First-principles data

When Na2PbCdCl6 (space group R3) is calculated with DFT-r2SCAN, the calculated lowest direct band-gap energy E_dir is 4.218 eV.

We ran MACE-MPA-0 (machine-learned potential) on Cd2SnPbSb4 (space group I-4) and found that its formation energy per atom is 0.0 eV/atom.

We ran WC on CaLaPdZn (space group F-43m) and found that its electronic DOS in a window of about ±0.2 eV centered on the Fermi energy is 0.725 states/eV per atom and its average vF is 4.553 10⁵ m/s.

When AgAuCuSbSe4 (space group I-4) is calculated with DFT-PBEsol, the volume is 25 Å^3/atom.

When Li4OBrI (space group I4mm) is calculated with DFT-r2SCAN, the volume is 17 Å^3/atom.

We ran DFT-r2SCAN on LaRuGeSi2 (space group Fmm2) and found that its volume is 19 Å^3/atom.

We ran r²SCAN+D3(BJ) on V2S (space group P4/nmm) and found that its frequency of the lowest Γ-point optical mode (negative values denote imaginary frequencies) is 83.52 cm-1.

We ran LC-ωPBE on MoBr3 (space group C2/m) and found that its net magnetic moment μ is 0.0 μB/atom.

We ran DFT-PBEsol on AuSn (space group P6/mmm) and found that its volume is 24 Å^3/atom. Experiment gives AuSn (P63/mmc) a volume of 22.35 Å³/atom (diffraction).

We ran DFT-PBEsol on SrCaSi4 (space group I-4m2) and found that its formation energy per atom is -0.4 eV/atom.

We ran DFT-PBEsol on Ag2PtPd (space group P4/mmm) and found that its formation energy per atom is 0.0 eV/atom.

We ran DFT-PBEsol on TiRuFeGe (space group F-43m) (uniaxial strain ∥ [001]: +3%) and found that its volume is 13 Å^3/atom.

When AlBN2 (space group Pmc2_1) ((100)-plane biaxial strain: -2.4%) is calculated with DFT-r2SCAN, the calculated lowest direct band-gap energy E_dir is 5.193 eV.

When ScAsS (space group P4/nmm) is calculated with DFT (LDA) (remark: without LO-TO splitting), the top zone-centre optical mode is 299 cm-1.

When Ti2NiPt (space group P4mm) is calculated with DFT (LDA), the volume is 14 Å^3/atom.

When ScVO4 (space group Cmcm) is calculated with DFT (LDA), the volume is 12 Å^3/atom. Experiment gives ScVO4 (I41/amd) a volume of 11.79 Å³/atom (296 K, diffraction).

When KNa3TiS4 (space group P-43m) is calculated with DFT-PBEsol, the frequency of the lowest Γ-point optical mode (negative values denote imaginary frequencies) is 50.88 cm-1, the average high-frequency dielectric constant is 2.976, the n_avg (long-wavelength limit, mean over directions) is 1.725 and the birefringence n∥ − n⊥ relative to the optic axis is 0.000.

We ran DFT-HSE06 on Cu5Sn2 (space group P4/mmm) (at the lattice parameters of Pt5Sn2) and found that its electronic DOS in a window of about ±0.2 eV centered on the Fermi energy is 0.266 states/eV per atom.

We ran MACE-MPA-0 (machine-learned potential) on Zr6ScGa2P3 (space group C2/m) and found that its volume is 20 Å^3/atom.

When HfVSi2O7 (space group C2) (at 1.5 gigapascals) is calculated with BEEF-vdW, the volume is 12 Å^3/atom.

We ran rSCAN on BaCN2 (space group R-3m) ((0001)-plane biaxial strain: +1%) and found that its calculated lowest direct band-gap energy E_dir is 4.107 eV.

When InGa2P3 (space group Cc) is calculated with DFT-PBEsol, the volume is 22 Å^3/atom.

When Sr2ScLaIr (space group P4/mmm) is calculated with AM05, the calculated energy band gap is 0.0 eV.

We ran DFT-PBEsol on MgGaAlSe3Te (space group P1) and found that its average high-frequency dielectric constant is 6.864 and its n_avg (long-wavelength limit, mean over directions) is 2.620.